Formula; Space group; Case; lab value; Method; Remark; Result
gaseous CF2I2; -; name: difluorodiiodomethane; -; ωB97X-D3(BJ); -; "r(C-F) (center to ligand) 1.340 Å; r(C-I) (center to ligand) 2.132 Å; F–C–F angle 107 °; θ(F–C–I) 109 °; I–C–I angle 112 °"
ZrO2, tetragonal, S.G. P42/nmc, 6.25% of cation sites occupied by Ti; -; clamped to the polar phase's (111) plane at -2% biaxial strain, in its own lowest orientation, one quasi-random Zr30Ti2O64 cell; -; r2SCAN meta-GGA; not checked against measurements; "shortest edge length of the pseudo-cubic unit cell 5.075 Å; intermediate-length cell edge in the pseudocubic setting 5.082 Å; longest cell edge in the pseudocubic setting 5.259 Å"
H interstitial in 4:1:1 (In:Ga:Zn) amorphous In-Ga-Zn oxide; -; -; -; HISS; "a learned potential made the glass; not checked against measurements; in r2SCAN it would probably ionise first at some sites"; standard deviation of the minimum single-jump activation energy across sites (H hopping among metals, charge -1) 0.41 eV
monoclinic HfO2; No. 14; F_i-H_i pair, charge 0, C1 symmetry, atom: the defect's F, with 3 Hf and 6 O as neighbours; -; r2SCAN meta-GGA; -; "largest eigenvalue of the on-site force-constant matrix (all other atoms held fixed) 17.3 eV/Å²; middle eigenvalue of the on-site force-constant matrix with all other atoms held fixed 10.2 eV/Å²; lowest eigenvalue of the single-atom Hessian (all other atoms frozen) 3.62 eV/Å²"
amorphous W39Si23N38; -; without spin, neighbours within 0.45 Å of the summed covalent radii; -; r2SCAN meta-GGA; a learned potential made the glass; "mean number of Si neighbours of N 1.37; mean number of W neighbours of N 2.60; mean number of N neighbours of Si 2.27; average first-shell coordination of Si by Si 0.36; mean number of W neighbours of Si 4.19; mean number of N neighbours of W 2.60"
antiperovskite InNi3N; -; -; a = 3.845 Å (powder diffraction); r2SCAN meta-GGA; -; a 3.838 Å
orthorhombic Ni2Si; No. 62; point defect Al_Ni, the 4c Ni site whose nearest neighbor is Si at 2.32 Å; -; RPBE + defect scattering theory; not checked against measurements; average residual resistivity per at.% over crystal directions, dilute limit 14.3 μΩ cm per at.%
gaseous Mo(CO)(NH3); -; name: ammine(carbonyl)molybdenum; -; ωB97M-V without VV10//ωB97X-D3(BJ); not checked against measurements; isotropic static electronic polarizability 15.0 Å3
alpha-Si3N4; -; point defect Mg_Si, on the 6c site with 4 N neighbours at a mean 1.73 Å; -; DD-RSH-CAM; -; full width at half maximum of the emission band at 300 K for electron capture at charge -1 0.73 eV
bixbyite Y2O3; -; point defect Ru_Y, on the 8a site with 6 O neighbours at a mean 2.28 Å; -; r2SCAN meta-GGA; the spin is unsure; "number of unpaired electrons per defect of charge -3 2; number of unpaired electrons per defect of charge -4 1; μ_Ru in the PAW sphere at defect charge state q = +4 0.98 Bohr magnetons; μ_Ru in the PAW sphere at defect charge state q = +3 1.59 Bohr magnetons; μ_Ru in the PAW sphere at defect charge state q = +2 2.19 Bohr magnetons; μ_Ru in the PAW sphere at defect charge state q = +1 1.64 Bohr magnetons"
dissociative electron attachment to gas-phase GeH(OH)3 producing GeH(OH)2⁻ and OH; -; -; -; r2SCAN-D4//ωB97X-D3(BJ); not checked against measurements; thermochemical reaction threshold ΔE(0 K) 2.50 eV
amorphous SiO2 surface model (OH coverage = 4.1 nm⁻²); -; "band of the O-H stretch of hydrogen-bonded OH bonded to Si (the lower in wavenumber of 2 such; one mode per cell) at the reacting site before the step O-SiHCl2* + H2O → O-SiHCl(OH)* + HCl (earlier: SiHCl3 binds at O-H and loses Cl as HCl), 1.5 nm² cell"; -; DFT (PBEsol); "not checked against measurements; one small patch, and a learned potential made the glass; rough, from few k-points"; integrated IR absorption intensity per cell, summed over both in-plane polarisations 2500 km/mol